According to PBE, the niobium tungsten ruthenium oxide Nb₂WRuO₈ (space group #47) (remark: doubtful: it includes the strain energy of another functional's geometry) has a formation energy of -1.99 eV/atom.

At the PBEsol level, a freestanding sheet of TaSTe (+1% equibiaxial in-plane strain) shows a density of states within about 0.2 eV of the Fermi level of 0.764 states/eV per atom, an energy relative to the unstrained cell of 2.183 meV/atom and a mean in-plane stress, positive in tension of 0.999 N/m.

Measurements on V3Si (Pm-3n) find a bulk modulus of 176 GPa (300 K). At the PBEsol level, A15 V₃Si shows a bulk modulus of 208 GPa.

According to PET-OMat-S (machine-learned potential), the titanium tungsten oxide TiWO₅ (space group #6) has a volume of 13.4 Å³/atom.

According to PBEsol, intermetallic Fe₅Co₂Pt₂Ni (space group #123) (+1% [110] uniaxial strain) has a lattice constant a of 2.674 Å, a lattice constant c of 16.74 Å, a density of 11.74 g/cm³, a mean distance to the nearest neighbour of 2.475 Å, a shortest distance from Ni to its first shell of neighbours of 2.479 Å and a longest distance from Ni to its first shell of neighbours of 2.674 Å.

Experiment gives Pb2Au (I4/mcm) a = 7.39, c = 5.61 Å (anyuiite). According to LDA, intermetallic Pb₂Au (space group #140) has a density of 13.77 g/cm³, a mean distance to the nearest neighbour of 2.980 Å, a lattice constant a of 7.246 Å, a lattice constant c of 5.617 Å and a mean distance from the Pb site to its 15 nearest neighbours of 3.481 Å.

At the PET-MAD-S 1.6 (machine-learned potential) level, the tantalum niobium molybdenum phosphide TaNbMoP₃ (space group #156) (-1% (0001) biaxial strain) shows a volume of 15.1 Å³/atom.

At the PBE level, Ti3Co3Ge2Si (space group P-6) (-1% biaxial strain in the (0001) plane) shows a density of states within about 0.2 eV of the Fermi level of 0.718 states/eV per atom, an energy relative to the unstrained cell of 2.202 meV/atom and a mean in-plane stress, positive in tension of -2.768 GPa.

According to PBE, A15 V₃Ga (space group #223) has a volume of 13.7 Å³/atom.

According to HSEsol, a freestanding sheet of hafnium sulfide HfS₂ has a calculated smallest direct gap of 2.934 eV.

As measured, In2O3 (Ia-3) has a band gap of 2.61 eV. According to PBE, In2O3 (space group P-421c) has a calculated smallest direct gap of 0.744 eV.

At the PBE level, intermetallic Ti₃Ga (space group #123) shows a density of states within about 0.2 eV of the Fermi level of 1.500 states/eV per atom and a mean Fermi velocity of 2.314 10⁵ m/s.